Simulation summary

C5H5NTe3 in P-1, triclinic, under an applied pressure of 3 GPa / PET-MAD-S 1.6+D3(BJ) (machine-learned potential) / volume: 13 Å³/atom
LaAlSe2 in Cm, monoclinic, under an applied pressure of 3 GPa / AM05 / volume: 23 Å³/atom
LaLuAl2O6 in P4/mmm, tetragonal, under an applied pressure of 6 GPa / DFT-PBEsol (remark: doubtful) / hole mass (harmonic mean over directions): 0.834 m_e
Sc4Au3Zn in P4/mmm, tetragonal / DFT (r2SCAN) / energy of formation: -0.8 eV/atom
Mg2Ga in P-62c, hexagonal / OFR2 / density of states within about 0.4 eV of the Fermi level: 0.330 states/eV per atom
Hf3IrPdIn3 in P-6, hexagonal / DFT-PBEsol / energy of formation: -0.6 eV/atom
AgCu2GaSe4 in I-42m, tetragonal / PET-OMat-S (machine-learned potential) / lowest optical phonon at the zone centre (negative if imaginary): 53.87 cm⁻¹
ScSiGeTaO8 in I-4m2, tetragonal, (001)-plane biaxial strain: +2.4% / DFT (r2SCAN) / lattice constant a: 6.713 Å / lattice constant c: 5.967 Å / density: 5.614 g/cm³ / mean distance to the nearest neighbour: 1.763 Å / shortest distance from Ge to its first shell of neighbours: 1.745 Å / longest distance from Ge to its first shell of neighbours: 1.745 Å
ordered K0.6Na0.4Br in I4/mmm, tetragonal / GW (G0W0 from r2SCAN) / theoretical smallest direct gap: 6.599 eV
Co4N in Pm-3m, cubic, under an applied pressure of 16 GPa / PBEsol+DMFT / theoretical band gap: 0.0 eV
LaNiSi in I41md / DFT-PBEsol / volume: 20 Å³/atom
InAt in Fm-3m, cubic / DFT (LDA) / hole mass (harmonic mean over directions): 0.199 m_e / shear modulus (Hill average): 9.09 GPa / Young's modulus (Hill average): 23.83 GPa / elastic constant C11: 56.86 GPa / elastic constant C12: 3.13 GPa
La9Rh2Sn3 in P-3m1, trigonal / vdW-DF-cx / density of states within about 0.4 eV of the Fermi level: 0.948 states/eV per atom
Hg2TlAlCl4 in Cm, monoclinic / DFT-PBEsol / bulk modulus: 9 GPa
Co5Pd2 in Immm, orthorhombic, FM state / GAM / density of states within about 0.4 eV of the Fermi level: 1.020 states/eV per atom / spin polarisation near the Fermi level: -74.62 % / largest spin moment on one atom: 1.944 μB
Ru2CoNiAl4 in P4mm, tetragonal, in the Ru2PtNiAl4 lattice / HISS+SOC / theoretical band gap: 0.0 eV
BaPd2Zn5 in Immm, orthorhombic, in the BaPd2Al5 lattice / DFT (r2SCAN) / density of states within about 0.2 eV of the Fermi level: 0.442 states/eV per atom
LaAu2Cd2 in I4/mmm, tetragonal / DFT (r2SCAN) / volume: 23 Å³/atom
theta-Al2Cu in I4/mcm, -2.4% biaxial strain in the (100) plane / DFT-PBEsol / density of states within about 0.2 eV of the Fermi level: 0.330 states/eV per atom / mean in-plane stress, positive in tension: -5.474 GPa
ZrTaFe2Ir2Ga2 in P-4m2, tetragonal / DFT-PBEsol / volume: 14 Å³/atom
ordered IrI2.5Br0.5 in Cm, monoclinic / DD-r2SCANH+SOC / theoretical band gap: 2.4 eV
Y2OS2 in P4/nmm, tetragonal, in the Bi2OS2 lattice / r2SCAN+D3(BJ) / mean electron mass: 0.41 m_e
FeAl in Pm-3m, cubic, [001], [110] shear strain component = +4.5% / hybrid DFT (HSE06) (remark: doubtful: the cells may be in different spin or electronic states, so their differences needn't come from the stated change) / net moment: 0.5 μB/atom
Co4Pt5In in P4/mmm, tetragonal / DFT-PBEsol / energy of formation: -0.1 eV/atom
HfTiVSe6 in Cm, -1.5% uniaxial strain along [010] / BEEF-vdW / volume: 24 Å³/atom
Be4HgTe5 in I-4m2, tetragonal / hybrid DFT (HSE06) / onset of strong absorption (10 per μm): 2.634 eV / reflectance at 589 nm: 25.57 % / refractive index at 589 nm: 3.046 / extinction coefficient at 589 nm: 0.001 / refractive index at 193 nm: 2.151 / extinction coefficient at 193 nm: 2.935
Ba2MnNiAs2N in P1, triclinic, up-up-down spin configuration / DFT (r2SCAN) / density of states within about 0.4 eV of the Fermi level: 0.371 states/eV per atom / spin polarisation near the Fermi level: 24.06 % / largest spin moment on one atom: 2.714 μB
Mg3La3Pt2Ag in P-62m, hexagonal / DFT (r2SCAN) / density: 7.533 g/cm³ / mean distance to the nearest neighbour: 2.954 Å / lattice constant a: 7.767 Å / lattice constant c: 4.167 Å / mean distance from the Ag site to its 6 nearest neighbours: 2.806 Å
Rb2SrSn2Te4 in C2/m, monoclinic / DFT (r2SCAN) / mean electron mass: 0.26 m_e
GaSiO3 in P-31m, trigonal, [1-100], [0001] shear strain component = +0.75% / BLYP / mean electron mass: 0.35 m_e
BaIrIn2 in Cmcm, +1% biaxial strain in the (001) plane / MS-B86bl / density of states within about 0.2 eV of the Fermi level: 0.512 states/eV per atom
AlB2-type CrB2 in P6/mmm, hexagonal, ε_biax = +3% in the (0001) plane, all other strains zero / PBEsol+SOC / density of states within about 0.2 eV of the Fermi level: 0.969 states/eV per atom / largest spin moment on one atom: 0.711 μB / largest orbital moment on one atom, in size: 0.023 μB; vs measured: CrB2 (P6/mmm): ordered moment 0.5 μB (for Cr, in a cycloidal order, by neutron scattering, on a very thin sample)